First-principles data

Y3Sc2AlN6 in P3m1 was studied in DFT (PBE), where its a-axis lattice constant equals 3.301 angstrom, its unit-cell parameter c equals 16.03 angstrom, its mass density equals 5.132 g cm⁻³, its ⟨dNN⟩ equals 2.306 angstrom, its distance from scandium to the closest atom in its first coordination shell equals 2.299 angstrom and its longest Sc bond length in the first coordination shell equals 2.303 angstrom.

wolframite NiWO4 (uniaxial [100] strain of +1%) was studied in DFT (r2SCAN) (remark: not the ground state), where its a-axis lattice constant equals 4.628 angstrom, its cell parameter along the b axis equals 5.639 angstrom, its unit-cell parameter c equals 4.892 angstrom, its mass density equals 7.972 g cm⁻³, its ⟨dNN⟩ equals 1.875 angstrom and its distance from oxygen to the closest atom in its first coordination shell equals 1.802 angstrom. In the lab, NiWO4 (P2/c) shows a = 4.599, b = 5.661, c = 4.907 Å (powder, on the paper's own axes).

A sheet of Bi2Sb2SeTe5 was studied in DFT (PBEsol), where its a-axis lattice constant equals 4.246 angstrom, its cell parameter along the b axis equals 7.355 angstrom, its ⟨dNN⟩ equals 2.942 angstrom and its thickness between the outermost atoms equals 7.494 angstrom.

Within DFT (PBEsol), PdIn in Pm-3m (at 6 GPa) is found to have an a-axis lattice constant of 3.206 angstrom, a mass density of 11.15 g cm⁻³, a ⟨dNN⟩ of 2.777 angstrom, a distance from palladium to the closest atom in its first coordination shell of 2.777 angstrom, a longest Pd bond length in the first coordination shell of 2.777 angstrom and a relative volume variation of -3.827 %. As measured, PdIn (B2, Pm-3m) at ambient pressure has a = 3.25 Å.

ordered Hg0.8Zn0.2S in R3m ((10-10) in-plane biaxial strain of -1.6%) was studied in DFT (PBE), where its a-axis lattice constant equals 4.190 angstrom, its unit-cell parameter c equals 50.39 angstrom, its mass density equals 6.801 g cm⁻³, its ⟨dNN⟩ equals 2.501 angstrom, its distance from sulfur to the closest atom in its first coordination shell equals 2.333 angstrom and its longest S bond length in the first coordination shell equals 2.571 angstrom.

Within DFT (PBEsol), TaTiC2 in P4/mmm (at 10 gigapascals) is found to have an a-axis lattice constant of 3.069 angstrom, a unit-cell parameter c of 4.317 angstrom, a mass density of 10.32 g cm⁻³, a ⟨dNN⟩ of 2.159 angstrom, a distance from titanium to the closest atom in its first coordination shell of 2.159 angstrom and a longest Ti bond length in the first coordination shell of 2.170 angstrom.

ordered Si0.5Ge0.4Sn0.1 in R3m (at 1 gigapascals) was studied in DFT (r2SCAN), where its a-axis lattice constant equals 3.964 angstrom, its unit-cell parameter c equals 48.83 angstrom, its mass density equals 4.120 g cm⁻³, its ⟨dNN⟩ equals 2.406 angstrom, its distance from germanium to the closest atom in its first coordination shell equals 2.389 angstrom and its longest Ge bond length in the first coordination shell equals 2.530 angstrom.

Within DFT (PBEsol), ordered Na0.5Li0.5CuSe in P4mm (uniaxial [001] strain of -1.5%) is found to have an a-axis lattice constant of 3.928 angstrom, a unit-cell parameter c of 6.677 angstrom, a mass density of 5.076 g cm⁻³, a ⟨dNN⟩ of 2.603 angstrom, a distance from lithium to the closest atom in its first coordination shell of 2.816 angstrom and a longest Li bond length in the first coordination shell of 3.104 angstrom.

Within DFT (PBE), LiAuTe in Fddd (uniaxial [010] strain of +3%) is found to have an a-axis lattice constant of 10.14 angstrom, a cell parameter along the b axis of 11.11 angstrom, a unit-cell parameter c of 11.53 angstrom, a mass density of 6.782 g cm⁻³, a ⟨dNN⟩ of 2.714 angstrom and a distance from tellurium to the closest atom in its first coordination shell of 2.605 angstrom.

Within PBE+U, YCr2CdO6 in Pm is found to have an a-axis lattice constant of 5.310 angstrom, a cell parameter along the b axis of 7.704 angstrom, a unit-cell parameter c of 5.467 angstrom and an interaxial angle β in the conventional cell of 90.50 °.

Within DFT (PBEsol), Pb7SeTe6 in C2/m ((001) in-plane biaxial strain of +1.6%) is found to have an a-axis lattice constant of 20.02 angstrom, a cell parameter along the b axis of 4.595 angstrom, a unit-cell parameter c of 10.91 angstrom, a mass density of 8.186 g cm⁻³, a ⟨dNN⟩ of 3.182 angstrom and a distance from lead to the closest atom in its first coordination shell of 3.109 angstrom.

Within rev-vdW-DF2, TiReS4 in P-6m2 is found to have an a-axis lattice constant of 3.289 angstrom, a unit-cell parameter c of 11.33 angstrom, a mass density of 5.668 g cm⁻³, a ⟨dNN⟩ of 2.415 angstrom, a distance from titanium to the closest atom in its first coordination shell of 2.426 angstrom and a longest Ti bond length in the first coordination shell of 2.426 angstrom.

HfMoO5 in C2/m (uniaxial [100] strain of -0.8%) was studied in DFT (PBEsol), where its a-axis lattice constant equals 7.647 angstrom, its cell parameter along the b axis equals 7.734 angstrom, its unit-cell parameter c equals 6.957 angstrom, its mass density equals 5.990 g cm⁻³, its ⟨dNN⟩ equals 1.872 angstrom and its distance from molybdenum to the closest atom in its first coordination shell equals 1.775 angstrom.

Within DFT (PBEsol), ordered Ga0.6Al0.4Sb in R3m (uniaxial [1-100] strain of +3%) is found to have an a-axis lattice constant of 4.428 angstrom, a unit-cell parameter c of 52.81 angstrom, a mass density of 4.938 g cm⁻³, a ⟨dNN⟩ of 2.658 angstrom, a distance from antimony to the closest atom in its first coordination shell of 2.646 angstrom and a longest Sb bond length in the first coordination shell of 2.692 angstrom.

Within rev-vdW-DF2, GeY2Sb2Te7 in P3m1 (+1.5% biaxial strain in the (0001) plane) is found to have an a-axis lattice constant of 4.362 angstrom, a unit-cell parameter c of 23.72 angstrom, a mass density of 5.892 g cm⁻³, a ⟨dNN⟩ of 3.023 angstrom, a distance from yttrium to the closest atom in its first coordination shell of 3.013 angstrom and a longest Y bond length in the first coordination shell of 3.163 angstrom.

Within DFT (PBE), Sc3Mn2Sn7 in Cmmm is found to have an a-axis lattice constant of 4.809 angstrom, a cell parameter along the b axis of 27.57 angstrom and a unit-cell parameter c of 4.226 angstrom.

Within DFT (PBEsol), TiTaNbRu3 in Pmm2 is found to have an a-axis lattice constant of 3.049 angstrom, a cell parameter along the b axis of 6.095 angstrom, a unit-cell parameter c of 9.713 angstrom, a mass density of 11.50 g cm⁻³, a ⟨dNN⟩ of 2.654 angstrom and a distance from tantalum to the closest atom in its first coordination shell of 2.643 angstrom.

Within DFT (PBEsol), ordered Hf0.75Zr0.25O2 in Amm2 ((010) in-plane biaxial strain of +0.75%) is found to have an a-axis lattice constant of 3.588 angstrom, a cell parameter along the b axis of 7.079 angstrom, a unit-cell parameter c of 10.36 angstrom, a mass density of 9.524 g cm⁻³, a ⟨dNN⟩ of 2.058 angstrom and a distance from hafnium to the closest atom in its first coordination shell of 2.051 angstrom.

Within DFT (r2SCAN), HfNb3N4 in Imm2 is found to have an a-axis lattice constant of 3.004 angstrom, a cell parameter along the b axis of 11.10 angstrom, a unit-cell parameter c of 5.211 angstrom, a mass density of 9.814 g cm⁻³, a ⟨dNN⟩ of 2.207 angstrom and a distance from hafnium to the closest atom in its first coordination shell of 2.237 angstrom.

Within DFT (PBEsol), Ba3HfTi2O9 in P4/mmm (at 3 gigapascals) is found to have an a-axis lattice constant of 4.034 angstrom, a unit-cell parameter c of 12.01 angstrom, a mass density of 7.053 g cm⁻³, a ⟨dNN⟩ of 2.151 angstrom, a distance from oxygen to the closest atom in its first coordination shell of 1.942 angstrom and a longest O bond length in the first coordination shell of 2.100 angstrom.

TbNi12ZnIn2 in Pmm2 was studied in DFT (PBE), where its a-axis lattice constant equals 4.122 angstrom, its cell parameter along the b axis equals 10.70 angstrom and its unit-cell parameter c equals 4.779 angstrom.

Within DFT (PBEsol), HfNb4N5 in Immm (at 15 gigapascals) is found to have an a-axis lattice constant of 3.057 angstrom, a cell parameter along the b axis of 4.308 angstrom, a unit-cell parameter c of 15.56 angstrom, a mass density of 10.05 g cm⁻³, a ⟨dNN⟩ of 2.152 angstrom and a distance from hafnium to the closest atom in its first coordination shell of 2.144 angstrom.

Within DFT (PBE), ordered Hf0.5Ti0.5VO4 in Cmm2 (uniaxial [100] strain of +1.2%) is found to have an a-axis lattice constant of 6.604 angstrom, a cell parameter along the b axis of 6.646 angstrom, a unit-cell parameter c of 6.007 angstrom, a mass density of 5.747 g cm⁻³, a ⟨dNN⟩ of 1.903 angstrom and a distance from vanadium to the closest atom in its first coordination shell of 1.809 angstrom.

CdCoCl4 in C2/m ((100) in-plane biaxial strain of +1.2%) was studied in rev-vdW-DF2, where its a-axis lattice constant equals 11.48 angstrom, its cell parameter along the b axis equals 3.704 angstrom, its unit-cell parameter c equals 6.559 angstrom, its mass density equals 3.804 g cm⁻³, its ⟨dNN⟩ equals 2.485 angstrom and its distance from cobalt to the closest atom in its first coordination shell equals 2.447 angstrom.

Sn3Si2GeSe12 in P2 (at 2.5 gigapascals) was studied in DFT (PBE), where its a-axis lattice constant equals 7.505 angstrom, its cell parameter along the b axis equals 6.198 angstrom, its unit-cell parameter c equals 10.42 angstrom, its mass density equals 4.909 g cm⁻³, its ⟨dNN⟩ equals 2.386 angstrom and its mean distance between the Se site and its first-shell neighbors equals 2.590 angstrom.

ordered Si0.5Ge0.5 in Imm2 was studied in DFT (PBEsol), where its a-axis lattice constant equals 3.938 angstrom, its cell parameter along the b axis equals 11.78 angstrom, its unit-cell parameter c equals 5.549 angstrom, its mass density equals 3.899 g cm⁻³, its ⟨dNN⟩ equals 2.378 angstrom and its distance from germanium to the closest atom in its first coordination shell equals 2.407 angstrom.

Ta7Ni6C8 in P6/m was studied in DFT (PBE), where its a-axis lattice constant equals 9.615 angstrom and its unit-cell parameter c equals 2.997 angstrom.

Within DFT (PBEsol), ordered CdS0.75Te0.25 in P3m1 ((0001) in-plane biaxial strain of -3.6%) is found to have an a-axis lattice constant of 4.083 angstrom, a unit-cell parameter c of 14.34 angstrom, a mass density of 5.403 g cm⁻³, a ⟨dNN⟩ of 2.535 angstrom, a distance from cadmium to the closest atom in its first coordination shell of 2.487 angstrom and a longest Cd bond length in the first coordination shell of 2.784 angstrom.

MgZnO2 in P3m1 (-1.5% biaxial strain in the (0001) plane) was studied in DFT (PBEsol), where its a-axis lattice constant equals 3.182 angstrom, its unit-cell parameter c equals 15.95 angstrom, its mass density equals 4.333 g cm⁻³, its ⟨dNN⟩ equals 1.961 angstrom, its distance from zinc to the closest atom in its first coordination shell equals 1.963 angstrom and its longest Zn bond length in the first coordination shell equals 1.971 angstrom.

cubic CaTiO3 in Pm-3m (at 6 gigapascals) was studied in DFT (PBEsol), where its a-axis lattice constant equals 3.811 angstrom, its mass density equals 4.079 g cm⁻³, its ⟨dNN⟩ equals 2.063 angstrom, its distance from titanium to the closest atom in its first coordination shell equals 1.905 angstrom, its longest Ti bond length in the first coordination shell equals 1.905 angstrom and its relative volume variation equals -2.911 %. As measured, CaTiO3 (orthorhombic perovskite, Pnma) at ambient pressure has a density of 4044 kg/m³. As measured, CaTiO3 (perovskite (E2_1), Pm-3m) at ambient pressure has a = 3.81 Å (indexed as cubic perovskite type).

Ga2AlP3 in P3m1 was studied in DFT (PBE), where its a-axis lattice constant equals 3.893 angstrom, its unit-cell parameter c equals 9.533 angstrom, its mass density equals 3.442 g cm⁻³, its ⟨dNN⟩ equals 2.382 angstrom, its distance from aluminum to the closest atom in its first coordination shell equals 2.381 angstrom and its longest Al bond length in the first coordination shell equals 2.382 angstrom.

GaB3N2As2 in Pmm2 (at 4 gigapascals) was studied in rev-vdW-DF2, where its a-axis lattice constant equals 3.166 angstrom, its cell parameter along the b axis equals 5.909 angstrom, its unit-cell parameter c equals 5.486 angstrom, its mass density equals 4.531 g cm⁻³, its ⟨dNN⟩ equals 1.628 angstrom and its ⟨d⟩ from the Ga site to its 2 NNs equals 1.806 angstrom.